Simulation summary

| compound | symmetry | case | theory | volume [Å³/atom] | experiment |
|---|---|---|---|---|---|
| Pt₂Si | I4/mmm | -0.5% biaxial strain in the (001) plane | PET-OMAD-S (machine-learned potential) | 15.2 | unstrained Pt2Si (I4/mmm): volume 15.49 Å³/atom (diffraction) |